Calculations on the Na_{Li} defect in alpha-Li2O (1 in 16) with PET-OMat-S (machine-learned potential) yield a substitution energy of 1.8 eV.
With rev-vdW-DF2, we obtain for a neutral Pb vacancy in PbSnO2 (space group P4mm) (32-atom cell) a theoretical widest gap near the Fermi level of 1.044 eV and a theoretical gap between filled and empty levels of 0.000 eV.
Calculations on the B_{Si} defect (site 1 of 3) in CSi5 (space group #12) (10% B) with MS2 yield a density of states within about 0.4 eV of the Fermi level of 0.128 states/eV per atom.
With DFT (PBEsol), we obtain for N substituting for O (next to 1 W) in WMoO6 (space group P4mm) (8.33% N) a lattice constant a of 5.322 Å, a lattice constant c of 3.967 Å, a mean distance from the doped site to its nearest neighbour of 1.808 Å and a change in volume per atom of 0.762 %.
With DFT (PBEsol), we obtain for ordered Ta0.75Nb0.25 (space group #225) a theoretical band gap of 0.0 eV.
With DFT-LDA, we obtain for the (100) BaO6Ta2 surface (space group #55) (12.2 Å film) a theoretical band gap of 2.6 eV. In the lab, bulk BaO6Ta2 (orthorhombic) shows a band gap of 4.1 eV.
Calculations on the (11-20) ordered GaP0.5As0.5 surface (space group #156) (7.8 Å film) with HSE06@PBE yield a theoretical band gap of 2.2 eV. As measured, bulk GaP0.5As0.5 (alloy, F-43m) has a band gap of 2.0 eV (300 K).
Calculations on Co7Ir3 (space group #156) with DFT (PBEsol) yield a lattice constant a of 2.600 Å and a lattice constant c of 20.15 Å.
With DFT-LDA, we obtain for the neutral Fe_{Co} defect in Co2Fe3Ni (space group #123) (24-atom cell) a mean outward shift of the defect site's first shell of neighbours of 0.000 Å and a largest shift of a host atom of 0.020 Å.
With DFT-LDA, we obtain for the (001) B1 NSc surface (20.3 Å film) a theoretical band gap of 0.0 eV. As measured, bulk NSc (Fm-3m) has a band gap of 0.9 eV.
Calculations on the (010) AlH3 surface (space group #58) (3.7 Å film) with DFT (PBE) yield an ionization potential of 6.2 eV.
Calculations on AlCo2IrTi2 (space group #38) with DFT (PBEsol) yield a density of states within about 0.2 eV of the Fermi level of 0.747 states/eV per atom.